Calculated properties

InCuGdO₄ (space group I4mm), at 6 gigapascals by PBEsol -> unit cell dimension a 3.796 Å, cell parameter along the c axis 11.27 Å, ρ_calc 8.175 g cm⁻³, avg. NN distance r_NN 2.064 Å, distance from oxygen to the closest atom in its first coordination shell 1.899 Å, maximum first-shell O–neighbour separation r_max 2.251 Å
Ge2SbAsS5 (space group P3m1) by rev-vdW-DF2 -> ρ_calc 4.370 g cm⁻³, avg. NN distance r_NN 2.645 Å, unit cell dimension a 3.792 Å, cell parameter along the c axis 15.33 Å, average S-site bond length (first coordination sphere) 2.701 Å
LiCo2 (space group P63/mmc), spins ferromagnetic by PBE -> calculated band gap 0.00 eV
Cu (space group Fm-3m) by r2SCAN -> V/N 11.6 Å^3/atom [observed: volume 11.81 Å³/atom (diffraction)]
chalcopyrite CuAlSe2 (space group I-42d) by PBEsol -> unit cell dimension a 5.562 Å, cell parameter along the c axis 11.04 Å, ρ_calc 4.835 g cm⁻³, avg. NN distance r_NN 2.398 Å [observed: a = 5.6 Å (chalcopyrite, 300 K), density 4.7 g/cm³ (chalcopyrite)]
Cu3Sn (space group Pmmn), -1.6% biaxial strain in the (001) plane by MACE-MPA-0 (machine-learned potential) -> strain energy E_s 3.193 meV/atom, mean in-plane stress (negative in compression) -2.230 GPa
Nb₂ZrN₃ (space group C2/m) by PBEsol -> V/N 10.9 Å^3/atom
AlIn₂Sb₃ (space group C222₁) by PET-OMat-S (machine-learned potential) -> V/N 34.2 Å^3/atom
Pb₂SSe (space group R3̄m) by PBEsol -> ΔE_f -0.54 eV/atom
Zn₄As₂S (space group P3m1) by SevenNet-0 (machine-learned potential) -> V/N 23.5 Å^3/atom
Ga₃InP₄ (space group Cm), (100) biaxial strain, ε = +2.4% by PBEsol -> electron band mass 0.11 m0
HoIr2Sn2 (space group I4/mmm), on the lattice of HoFe2Sn2 by PBEsol -> avg. NN distance r_NN 2.694 Å, mean distance between the iridium site and the 4 closest atoms 2.565 Å